## Cd2ZnSe3 in I-4m2
PET-OMAD-S (machine-learned potential) results
remark: without LO-TO splitting
highest Γ-point phonon frequency: 205 cm⁻¹

## Mo2TiN3 in P-6m2
PET-OMat-S (machine-learned potential) results
remark: without LO-TO splitting
highest Γ-point phonon frequency: 581 cm⁻¹

## rutile TiO2, +0.75% biaxial strain in the (001) plane
PBEsol results
remark: without LO-TO splitting
highest Γ-point phonon frequency: 782 cm⁻¹
measured: unstrained TiO2 (rutile, P42/mnm): highest zone-centre phonon 826 cm⁻¹ (Raman)

## rock-salt VN in Fm-3m
LDA results
remark: without LO-TO splitting
highest Γ-point phonon frequency: 413 cm⁻¹

## wurtzite MgSe in P6_3mc, +1.8% shear strain between [0001] and [11-20]
PBEsol results
remark: without LO-TO splitting
highest Γ-point phonon frequency: 289 cm⁻¹

## PbGe3Se8 in Cmmm
PBEsol results
remark: without LO-TO splitting
highest Γ-point phonon frequency: 195 cm⁻¹

## ZnGeN2 in P3m1, on the lattice of ZnSiN2
PBE results
remark: without LO-TO splitting
highest Γ-point phonon frequency: 832 cm⁻¹
measured: unstrained ZnGeN2 (Pna21): highest zone-centre phonon 785.9 cm⁻¹ (single crystal, polarized micro-Raman)

## SnSSe, sheet, +1.6% biaxial strain in its plane
PET-MAD-S 1.6 (machine-learned potential) results
remark: without LO-TO splitting
highest Γ-point phonon frequency: 324 cm⁻¹

## Si
LDA results
remark: without LO-TO splitting
highest Γ-point phonon frequency: 512 cm⁻¹
measured: highest zone-centre phonon 520.2 cm⁻¹ (diamond, single crystal, 298 K, Raman scattering)

## ScGaN2 in R-3m
PET-OMat-S (machine-learned potential) results
remark: without LO-TO splitting
highest Γ-point phonon frequency: 616 cm⁻¹

## InGa3TeSe3 in P3m1
r2SCAN+D3(BJ)-ATM results
remark: without LO-TO splitting
highest Γ-point phonon frequency: 297 cm⁻¹

## Nb2CN in R-3m
r2SCAN results
remark: without LO-TO splitting
highest Γ-point phonon frequency: 678 cm⁻¹

## K3ClI2 in P-3m1, +1.2% biaxial strain in the (11-20) plane
r2SCAN results
remark: without LO-TO splitting
highest Γ-point phonon frequency: 151 cm⁻¹

## Li4NiHg2Sn in R3m
PET-OMat-S (machine-learned potential) results
remark: without LO-TO splitting
highest Γ-point phonon frequency: 361 cm⁻¹

## TiSSe, isolated sheet, on the lattice of HfSSe
PET-OMat-S (machine-learned potential) results
remark: without LO-TO splitting
highest Γ-point phonon frequency: 300 cm⁻¹

## CuHgO2 in P3m1
SevenNet-l3i5 (machine-learned potential) results
remark: doubtful: it relaxed to a cell whose proportions differ from the given one's by over 8%; without LO-TO splitting
highest Γ-point phonon frequency: 483 cm⁻¹